CaAs2(010) surface (space group Pnma, No. 62), 9.4 Å thick film; DFT (LDA) (remark: doubtful: it includes the strain energy of another functional's geometry); surface energy: 0.72 J/m2
AgNCO (space group Cmcm, No. 63); HSE06+D3(BJ); calculated widest gap near the Fermi level: 3.327 eV; calculated gap between filled and empty levels: 3.327 eV; vs observed: optical gap 4.0 eV (optical)
TiTaPtAl3 (space group Amm2, No. 38), gold incorporated on the platinum sublattice (AuPt), 1 out of 6; BEEF-vdW; density of states within about 0.4 eV of the Fermi level: 0.467 states/eV per atom
Nb2FePtSn2 (space group I-42d, No. 122); MACE-MPA-0 (machine-learned potential); shear modulus (Hill average): 65.00 GPa; Young's modulus (Hill average): 173.4 GPa; elastic constant C11: 252.5 GPa; elastic constant C12: 139.7 GPa; elastic constant C13: 130.7 GPa; elastic constant C33: 262.0 GPa
WCo2Ni(100) surface (space group I-4m2, No. 119), 3.5 Å thick film; hybrid DFT (HSE06); net magnetic moment: 1.00 μB/atom
LiNbTe2 (space group P63/mmc, No. 194), neutral niobium on the tellurium site (NbTe), 32-atom supercell, referenced to the pure elements; AM05 (remark: doubtful: it includes the strain energy of another functional's geometry); formation energy: 4.89 eV
ordered Ta0.5Nb0.5W2Mo (space group P-4m2, No. 115); hybrid DFT (HSE06); elastic constant C33: 501.6 GPa; elastic constant C44: 107.4 GPa; Poisson's ratio (Hill average): 0.309
NpPd2Ge2(100) surface (space group I4/mmm, No. 139), 8.2 Å thick film; PBEsol+SOC; density of states within about 0.2 eV of the Fermi level: 1.588 states/eV per atom; largest spin moment on one atom: 3.699 μB; largest orbital moment on one atom, in size: 4.060 μB
ordered Hg0.125Zn0.875S0.75Se0.25 (space group P3m1, No. 156), neutral selenium vacancy (VSe) (site 2 of 2), 48-atom supercell; DFT (r2SCAN); mean outward shift of the defect site's first shell of neighbours: -0.324 Å; largest shift of a host atom: 0.492 Å
CoAgCu(100) surface (space group C2/m, No. 12), 11.9 Å thick film; DFT-PBEsol; net magnetic moment: 0.57 μB/atom
L12 VRh3; r²SCAN+SOC; density of states within about 0.4 eV of the Fermi level: 0.673 states/eV per atom
ordered Zr0.5Ti0.5AsTe (space group Imm2, No. 44); DFT (r2SCAN); volume: 21.7 Å³/atom
MnCo7 (space group Fm-3m, No. 225), neutral cobalt on the manganese site (CoMn), 32-atom supercell; DFT (r2SCAN); density of states within about 0.4 eV of the Fermi level: 0.664 states/eV per atom; spin polarisation near the Fermi level: -57.81 %; net spin moment of the cell: 62.93 μB; largest spin moment on one atom: 3.437 μB
Sr2FeTaO6 (space group Fm-3m, No. 225), neutral hydrogen at an interstitial site (H_{i}), 30-atom supercell, referenced to the pure elements; r²SCAN+rVV10 (remark: not the ground state); formation energy: 3.27 eV
BaZn2Sb2 (space group I4/mmm), Si substituting for Sb, 1 in 10; BEEF-vdW (remark: doubtful: it includes the strain energy of another functional's geometry); substitution energy: 0.92 eV
CoRuP2(001) surface (space group P21/m, No. 11), 11.5 Å thick film; hybrid DFT (HSE06) (remark: doubtful: it includes the strain energy of another functional's geometry); surface energy: 1.84 J/m2
PdSeI2 (space group P-1); hybrid DFT (HSE06); calculated band gap: 0.78 eV
A15 Mo3Ge (space group Pm-3n, No. 223), indium incorporated on the molybdenum sublattice (InMo), 1 out of 24; DFT (LDA) (remark: doubtful: it includes the strain energy of another functional's geometry); substitution energy: 2.79 eV
Sb2H8IBr (space group P4mm); vdW-DF-C09; bulk modulus: 23 GPa
Ta2MoAlN2 (space group P4/nmm, No. 129), neutral tantalum vacancy (VTa) (site 2 of 2), 48-atom supercell; DFT-PBEsol; density of states within about 0.4 eV of the Fermi level: 0.261 states/eV per atom
RbSbS2 (space group P-1, No. 2); DFT (r2SCAN); lattice constant a: 6.595 Å; lattice constant b: 6.609 Å; lattice constant c: 12.08 Å; vs observed: a = 6.473, b = 6.473 Å (experimental cell quoted from the ICSD, on the paper's own axes)
Ba2YB2O6Cl (space group P21/m), Sr substituting for Y, 1 in 4; DFT (r2SCAN); lattice constant a: 6.485 Å; lattice constant b: 5.335 Å; lattice constant c: 11.43 Å; mean distance from the doped site to its 7 nearest neighbours: 2.495 Å; change in volume per atom: 2.407 %
MgAu5Ag2 (space group C2/m, No. 12), neutral magnesium vacancy (VMg), 32-atom supercell, referenced to the pure elements; SOGGA11 (remark: doubtful: it includes the strain energy of another functional's geometry); formation energy: 2.17 eV
Fe7Rh (space group R-3m), neutral Fe vacancy (next to 13 Fe and 1 Rh), 32-atom cell, Fe-rich; MACE-MPA-0 (machine-learned potential); formation energy: 2.03 eV